DFT results

ZrCuAuZn in F4̄3m, cubic by AM05 => formation energy per atom -0.36 eV per atom
Cd4S2SeTe in I-4 by DFT-PBEsol => lowest Γ-point phonon frequency excluding acoustic modes (imaginary reported as negative) 42.40 cm-1
BaSrZn4 in P6/mmm by WC => cell volume per atom 24.0 Å³/atom
PdSbAs in Pmn2₁, orthorhombic, ε_biax = +0.8% in the (001) plane by DFT-PBEsol => density of electronic states g(E) within roughly 0.2 eV on either side of the Fermi level 0.405 states/eV per atom, E(ε) − E(0) 1.574 meV/atom, average in-plane stress (σ_xx + σ_yy)/2 (tensile > 0) 1.522 GPa
NiAs-type scandium monotelluride, under uniaxial strain of +2% in the [11̄00] direction by DFT-HSE06 (remark: doubtful) => average band velocity magnitude at E_F 4.561 10⁵ m/s
TiNbGa2 in P4/mmm by AM05 => cell volume per atom 15.5 Å³/atom
Pt₂Ag₃ in R3̄m, rhombohedral by DFT-PBEsol => K_0 182 GPa
CaCo2Si2 in I4/mmm, +2.4% biaxial strain in the (001) plane, other dimensions held by DFT-PBEsol => lowest Γ-point phonon frequency excluding acoustic modes (imaginary reported as negative) 198.4 cm-1
molybdenum monoarsenide (MoAs) in P6̄m2, hexagonal by DFT-PBEsol => basal-plane ρλ 13.56 10⁻¹⁶ Ω m², ρλ along the c-axis 10.27 10⁻¹⁶ Ω m²
RuRh₂Pd in P4/mmm, tetragonal by mBEEF => density of electronic states g(E) within roughly 0.2 eV on either side of the Fermi level 1.030 states/eV per atom, average band velocity magnitude at E_F 4.805 10⁵ m/s
chalcopyrite cadmium silicon arsenide by DFT-HSE06 => unit-cell parameter a 5.918 Å, lattice parameter c 10.96 Å, theoretical density 5.024 g/cm^3, average nearest-neighbour interatomic distance 2.437 Å, smallest first-neighbour distance of cadmium 2.651 Å, distance from Cd to its farthest first-shell neighbor 2.651 Å [experiment: a = 5.884, c = 10.882 Å (chalcopyrite, 298 K), density = 5.117 g/cm³ (chalcopyrite, X-ray)]
SrRhSi3 in I4mm by DFT-r2SCAN => theoretical density 5.040 g/cm^3, average nearest-neighbour interatomic distance 2.553 Å, unit-cell parameter a 4.257 Å, lattice parameter c 9.991 Å, mean bond length between the Rh site and its 5 nearest neighbours 2.398 Å
Hf₃Pd₂Zn in P4mm, tetragonal by DFT-PBEsol => K_0 147 GPa
AgZn2I5 in P1, at 1.5 GPa by r2SCAN+D3(BJ)-ATM => calculated E_g 2.61 eV
RbAsH in P1̄, triclinic by DFT-HSE06 => cell volume per atom 26.8 Å³/atom
Cu3Au-type Mg₃In by vdW-DF => lowest Γ-point phonon frequency excluding acoustic modes (imaginary reported as negative) 119.5 cm-1
Ag₃AuSe₂ in R3̄m, rhombohedral by DFT (LDA) (remark: doubtful: it relaxed to a cell whose proportions differ from the given one's by over 8%) => cell volume per atom 27.5 Å³/atom [experiment: Ag3AuSe2 (I4132): volume = 20.62 Å³/atom (diffraction)]
Na₃H₂F in P3̄m1, trigonal by WC => CBM effective mass 0.52 m0
lithium peroxide (LiO) in C2/m, monoclinic, under uniaxial strain of -2.4% in the [010] direction by PBE0-1/3 => calculated E_g 6.60 eV [experiment: unstrained LiO (P63/mmc): optical gap = 3.0 eV (powder, 295 K, UV/Vis diffuse reflectance)]
PdAu₅ in Cmmm, orthorhombic by PET-OMat-S (machine-learned potential) => lowest Γ-point phonon frequency excluding acoustic modes (imaginary reported as negative) 68.18 cm-1
ZrAu in P4/mmm, tetragonal by DFT-r2SCAN => cell volume per atom 19.6 Å³/atom
ordered Ga₀.₅Al₀.₅P in R3̄m, rhombohedral, ε_biax = +1% in the (0001) plane by DFT-r2SCAN => lowest Γ-point phonon frequency excluding acoustic modes (imaginary reported as negative) 60.12 cm-1
chalcopyrite CuInSe2 in I-42d, +1.6% uniaxial strain along [110] by PET-MAD-S 1.6 (machine-learned potential) => cell volume per atom 24.7 Å³/atom [experiment: unstrained CuInSe2 (I-42d): volume = 24.26 Å³/atom (diffraction)]
RbNaTl₂BrCl₃ in Pm, monoclinic by DFT-PBEsol => polycrystalline shear modulus in the Voigt-Reuss-Hill approximation 6.36 GPa, Hill-averaged Young's modulus 16.89 GPa, Poisson's ratio (Hill) 0.328, polycrystalline longitudinal sound velocity 2.327 km/s, v_t (polycrystal) 1.176 km/s
Cd₂SO in Cm, monoclinic by DFT (LDA) => formation energy per atom -0.87 eV per atom
MoS3 in Imma by DFT-PBEsol => cell volume per atom 18.6 Å³/atom
Pb₃S₂Se in P4/mmm, tetragonal by DFT-PBEsol => C44 18.15 GPa, Poisson's ratio (Hill) 0.270, polycrystalline longitudinal sound velocity 3.527 km/s, v_t (polycrystal) 1.981 km/s, Debye temperature from elastic constants 219.7 K, hole conductivity effective mass (directional harmonic mean) 0.117 m0
ordered Sn₀.₇₅Si₀.₂₅O₂ in R3̄, rhombohedral by M06-2X => calculated direct gap E_g,dir 7.243 eV
Mg₄IrPdIn₂ in P6̄m2, hexagonal, with the lattice vectors of Mg₄IrNiIn₂ by HSE12s => calculated E_g 0.00 eV
CaRhPtO₆ in P312, trigonal by DFT-HSE06 => formation energy per atom -1.02 eV per atom
ScIn₂AlN₄ in C2/m, monoclinic by DFT-PBEsol => formation energy per atom -0.69 eV per atom
HfSnPtSe₆ in R3, rhombohedral, ε_biax = +2.4% in the (0001) plane by PET-OMat-S+D3(BJ) (machine-learned potential) => E(ε) − E(0) 8.735 meV/atom, average in-plane stress (σ_xx + σ_yy)/2 (tensile > 0) 2.370 GPa